Calculated properties

At the vdW-DF-cx level, antifluorite Mg2Sn (Fm-3m) shows a ΔHf of -0.21 eV per atom. When it is measured, the formation enthalpy is -76.57 kJ/mol, or -0.2645 eV/atom (antifluorite, 300 K). At the r²SCAN level, triclinic Mg2Cd2ZnHgTe6 (#1) (C2 ordered phase, 75% dissimilar pairs) shows an E_rel (reference: C2 ordering, 50% unlike pairs) of 0.883 meV per atom. According to LDA, tetragonal ScBiAl2O6 (#121) has a calculated Eg^dir of 2.655 eV. At the MS2 level, a sheet of FeBi2Se4 shows a vacuum work function of 5.00 eV. At the HSE06 level, tetragonal Au2ZnSnTe4 (#121) shows a calculated bandgap energy of 0.00 eV. According to EAM (force field), ZrTa (P-3m1) (remark: doubtful: it relaxed to a cell whose proportions differ from the given one's by over 8%; without LO-TO splitting) has a highest-frequency Γ mode without LO–TO splitting of 178 cm^-1. At the PBEsol level, hexagonal HfMoN2 (#187) (+1% equibiaxial strain in (0001)) shows a D(E) averaged from about 0.2 eV below to about 0.2 eV above EF of 0.623 states/eV per atom, an E(ε) − E(0) of 3.351 meV per atom and an avg. in-plane stress (+ = tension) of 5.056 GPa. According to LDA, a sheet of SnPtSe4 (+1% biaxial strain in its plane) has an ionization potential of 5.71 eV. According to LDA, ferroelectric LN (#161) has a lowest Γ-point phonon frequency excluding acoustic modes (imaginary reported as negative) of 153.7 cm^-1. According to PET-OMat-S+D3(BJ) (machine-learned potential), ReSSe (P-1) (+1% biaxial strain in the (001) plane) has a volume per atom of 19.3 A^3/atom. According to PBE, orthorhombic scandium niobate (ScNbO4) (#65) (+1.2% equibiaxial strain in (010)) has a volume per atom of 12.3 A^3/atom. At the PBEsol level, monoclinic CaMgZnN2 (#13) (remark: doubtful: it includes the strain energy of another functional's geometry) shows a ΔHf of -0.70 eV per atom. According to r²SCAN, tetragonal Hf3ZrO8 (#115) (remark: doubtful) has a hole effective mass (harmonic mean over directions) of 1.249 m_e. According to PBEsol, FeTi2P2Cl2 (Cm) (remark: doubtful) has a calculated bandgap energy of 0.00 eV. At the PBEsol level, cubic PtFe (#221) (in the unit cell of NiFe) shows a magnetic moment of 1.22 μB per atom. Measurements on unstrained PtFe (L1_0, P4/mmm) find a saturation moment per atom of 1.7 μB (approximate value, magnetometry). According to AM05, a sheet of MnBi2S4 has an ionization potential of 5.39 eV. At the rev-vdW-DF2 level, 2H-molybdenum ditelluride shows a C33 of 46.79 GPa, a C44 of 20.70 GPa and a Hill-averaged Poisson ratio of 0.193. Experiment gives it a C33 of 54 GPa (Raman interlayer breathing mode frequencies) and a C44 of 25 GPa (Raman interlayer shear mode frequencies). At the HSE06@PBE level, hexagonal SrCaO2 (#187) shows a calculated bandgap energy of 4.93 eV. According to PET-OMat-S (machine-learned potential), wurtzite silicon carbide (+1.5% equibiaxial strain in (0001)) (remark: without LO-TO splitting) has a highest-frequency Γ mode without LO–TO splitting of 792 cm^-1. As measured, unstrained SiC (3-layer polytype, F-43m) has a highest zone-centre phonon of 795 cm⁻¹ (Raman). At the LDA level, tetragonal NaBrF (#139) (at p = 1.5 GPa) shows a unit cell dimension a of 3.358 angstrom, a c of 18.21 angstrom, a theoretical density of 3.943 g/cc, a ⟨dNN⟩ of 2.241 angstrom, a shortest Br nearest-neighbour distance of 2.335 angstrom and a distance from Br to its farthest first-shell neighbor of 2.396 angstrom. According to HSE06, zinc blende SiGe has a calculated Eg^dir of 2.240 eV. According to PBE, monoclinic In5GaP6 (#6) ([010] axis strained by -4.5%, remaining dimensions unchanged) has a calculated bandgap energy of 0.79 eV. At the PBE+D3(BJ) level, trigonal VReSTe3 (#156) shows a volume per atom of 21.1 A^3/atom. At the PBEsol level, orthorhombic HZO (HfZrO4) (#65) (-1% equibiaxial strain in (001)) shows a volume per atom of 12.4 A^3/atom. According to PBEsol, rhombohedral Pb2CuO2Br (#166) has a theoretical density of 7.445 g/cc, a ⟨dNN⟩ of 2.243 angstrom, a unit cell dimension a of 3.903 angstrom, a c of 29.92 angstrom and an average distance from the Pb site to its 3 nearest neighbors of 2.407 angstrom. At the PET-MAD-S 1.6 (machine-learned potential) level, rhombohedral Al2NP (#160) (+0.75% equibiaxial strain in (0001)) shows a volume per atom of 15.1 A^3/atom. According to LDA, α-arsenic (-1.2% [1-100] uniaxial strain) has a calculated bandgap energy of 0.00 eV. Experiment gives unstrained As (Cmce) a band gap of 0.29 eV (quoted from a scanning tunnelling study). At the MS2 level, cubic rubidium lead triiodide (#221) shows a hole effective mass (harmonic mean over directions) of 0.120 m_e, a polycrystalline shear modulus in the Voigt-Reuss-Hill approximation of 7.36 GPa, a Young's modulus E in the Hill approximation of 19.27 GPa, a C11 of 41.58 GPa and a C12 of 4.44 GPa. According to revPBE, orthorhombic MgCu3O4 (#38) (in the unit cell of MgSn3O4) has a D(E) averaged from about 0.2 eV below to about 0.2 eV above EF of 0.318 states/eV per atom. According to MACE-MPA-0 (machine-learned potential), rhombohedral Ca3La3CdPb (#166) has a ΔHf of -0.22 eV per atom. At the GW (G₀W₀@PBE) level, rhombohedral Al5P3As2 (#160) shows a calculated bandgap energy of 2.05 eV. According to PET-OMAD-S (machine-learned potential), tetragonal GST124 (GeSb2Te4) (#119) has a volume per atom of 30.6 A^3/atom.